DFT results

compound; space group; system; experiment; functional; remark; volume [Å³ per atom]
SnHgSeTe; Pmn21; -; -; rev-vdW-DF2; -; 29
zinc-blende GaSb; F-43m; -; -; DFT-LDA; -; 28
monoclinic CaPbHfTiO6; Pm, no. 6; P = 6 GPa; -; DFT (PBEsol); -; 12
monoclinic Fe3CoB4; Pm, no. 6; uniaxial strain ∥ [001]: -2%; -; DFT (PBEsol); -; 8
W3MoS4Te4; P3m1; +1% biaxial strain in the (0001) plane; -; rev-vdW-DF2; -; 22
monoclinic Ni2GeSi; P2_1, no. 4; (001) biaxial strain, ε = -2.4%; -; DFT (PBEsol); -; 12
orthorhombic Lu2InN3; Immm, no. 71; -; -; SevenNet-0+D3(BJ) (machine-learned potential); -; 13
Cd4Hg4S7Se; Pm; -0.5% biaxial strain in the (001) plane; -; DFT (PBEsol); -; 25
tetragonal TiCo2Al; P4/mmm, no. 123; uniaxial strain ∥ [001]: -3%; -; SevenNet-0 (machine-learned potential); -; 12
W; Im-3m; -; volume 15.85 Å³/atom (diffraction); EAM (force field); -; 16
In2AsSb; P3m1; -; -; DFT-LDA; -; 31
hexagonal Ti2CO; P-6m2, no. 187; -; -; SevenNet-0 (machine-learned potential); -; 10
O3-type sodium chromite; -; -; -; DFT (r2SCAN); not the ground state; 10
tetragonal TiTaNbCo9; P4mm, no. 99; (001) biaxial strain, ε = +2%; -; PW91; -; 12
tetragonal MoCoSi4; P4/mmm, no. 123; -; -; DFT (r2SCAN); -; 14
hexagonal rhenium diboride; P6_3/mmc, no. 194; P = 2 GPa; ReB2 (P63/mmc) at ambient pressure: volume 9.08 Å³/atom (diffraction); DFT (r2SCAN); -; 9
tetragonal GePb3; P-4m2, no. 115; P = 1 GPa; -; DFT (PBEsol); -; 35
tetragonal Zr4CoP; P4/mcc, no. 124; -; -; DFT (PBE); -; 19
Zr4WSi5; R-3m; at 2 GPa; -; DFT (r2SCAN); -; 19
orthorhombic GaB5N4P2; Amm2, no. 38; P = 1.5 GPa; -; PBE+D3(BJ); -; 11
rhombohedral HfZr4Se10; R-3m, no. 166; -; -; DFT (r2SCAN); -; 22
hexagonal TaGe; P6_3/mmc, no. 194; -; -; DFT (r2SCAN); -; 22
monoclinic TaVS5; Pm, no. 6; P = 9 GPa; -; DFT (PBEsol); -; 16
tetragonal HfAgGe; I4/mmm, no. 139; -; -; DFT (PBEsol); -; 18
TaSi4C5; R3m; -; -; DFT-LDA; -; 11
rhombohedral Zn2InAl3O8; R-3m, no. 166; -; -; DFT (PBEsol); -; 10
rhombohedral magnesium germanium nitride; R3m, no. 160; -; -; PET-OMAD-S (machine-learned potential); -; 12
gaspéite (nickel carbonate); -; uniaxial strain ∥ [11-20]: +1%; unstrained NiCO3 (R-3c): volume 8.98 Å³/atom (diffraction); DFT (r2SCAN); -; 9
rhombohedral Ga3AlO6; R3, no. 146; uniaxial strain ∥ [0001]: +0.75%; -; GFN1-xTB (tight binding); -; 10
bcc gold; -; -; Au (Fm-3m): volume 16.96 Å³/atom (diffraction); DFT (PBE); -; 18
β1-NiZn; P4/mmm; -1.5% uniaxial strain along [100]; unstrained NiZn (P4/mmm): volume 12.19 Å³/atom (diffraction); DFT (PBEsol); -; 11
monoclinic Hf2TiVO8; Pm, no. 6; (010) biaxial strain, ε = +1.5%; -; DFT (PBEsol); -; 19